Simulation summary

[PBEsol] W8Nb (No. 139), biaxially strained by +3% in the (001) plane: volume = 16.5 Å³ per atom
[PET-OMat-S (machine-learned potential)] ramsdellite titanium(IV) oxide (No. 62), ε_[001] = -1.2%, uniaxial: volume = 11.7 Å³ per atom [experiment: unstrained TiO2 (Pnma): volume 11.43 Å³/atom (diffraction)]
[r²SCAN] Ga3ZnCa (No. 119): volume = 19.1 Å³ per atom
[PBEsol] CsNa2TaSe3O (Cm), at 1 GPa: volume = 26.9 Å³ per atom
[PBEsol] Sn3Rh6SrP (No. 187): volume = 17.0 Å³ per atom
[SevenNet-0 (machine-learned potential)] CuSrH4 (No. 140): volume = 12.2 Å³ per atom
[PBEsol] GeMn2F6 (No. 162): volume = 13.6 Å³ per atom
[PET-OMAD-S (machine-learned potential)] Sb (elemental antimony) (No. 65): volume = 28.7 Å³ per atom [experiment: Sb (R-3m): volume 29.99 Å³/atom (78 K, diffraction)]
[PBEsol] CuAu-ordered InGaP2 (P-4m2): volume = 22.6 Å³ per atom
[rVV10] MoTiNbS6 (No. 156), biaxially strained by -1% in the (0001) plane: volume = 19.0 Å³ per atom
[PET-OMAD-S (machine-learned potential)] Sn4Ge4SeSTe6 (No. 6): volume = 27.0 Å³ per atom
[PET-OMAD-S (machine-learned potential)] W3Ta (No. 71), biaxially strained by -3% in the (100) plane: volume = 15.6 Å³ per atom
[PET-OMat-S (machine-learned potential)] NiPt4Al5 (P3m1): volume = 15.0 Å³ per atom
[PET-MAD-S 1.6 (machine-learned potential)] Hf3SiO (No. 63), at a pressure of 4.5 GPa: volume = 15.3 Å³ per atom
[N12] MgSe (magnesium selenide) (No. 160): volume = 25.7 Å³ per atom
[PET-MAD-S 1.6 (machine-learned potential)] PtMo (No. 51), ε_[100] = +0.5%, uniaxial: volume = 15.1 Å³ per atom
[r²SCAN] Hf4NiPd7Sn4 (P-43m): volume = 17.3 Å³ per atom
[SevenNet-l3i5 (machine-learned potential)] ZrZnCu2Se3Te (No. 8): volume = 23.6 Å³ per atom
[r²SCAN] Cu2CdTiSe4 (Pmm2): volume = 23.5 Å³ per atom
[r²SCAN] Ru3Cu (Pmm2): volume = 13.2 Å³ per atom
[PET-OMat-S (machine-learned potential)] SnCuPd2 (No. 225), at a pressure of 4 GPa: volume = 15.4 Å³ per atom
[rev-vdW-DF2] 4H-stannic sulfide, ε_[11-20] = -2%, uniaxial: volume = 22.9 Å³ per atom
[PBEsol] In5Co4Fe (No. 123): volume = 14.8 Å³ per atom
[PBEsol] Ga4In3BAs8 (No. 156): volume = 23.6 Å³ per atom
[rev-vdW-DF2] alpha-elemental nitrogen (No. 205), at a pressure of 1 GPa (remark: doubtful: the pseudopotential, basis or grid may have caused an error): volume = 17.8 Å³ per atom
[PET-OMat-S (machine-learned potential)] Mo4HfN4 (No. 87): volume = 11.1 Å³ per atom
[MACE-MPA-0 (machine-learned potential)] CuCo3TiTa (No. 160), ε_[0001] = +1.6%, uniaxial: volume = 12.9 Å³ per atom
[r²SCAN] NiMnSb2O8 (Cmmm): volume = 10.7 Å³ per atom
[GFN1-xTB (tight binding)] Cu7Rh (No. 187), at a pressure of 7.5 GPa: volume = 14.0 Å³ per atom
[PBEsol] CrCoY2O6 (No. 148): volume = 10.3 Å³ per atom
[MACE-MPA-0 (machine-learned potential)] Nb2CrTaC4 (No. 12): volume = 10.7 Å³ per atom
[rVV10] C9H3Cl2NO2S (C2/c): volume = 12.7 Å³ per atom [experiment: volume 13.11 Å³/atom (120 K, diffraction)]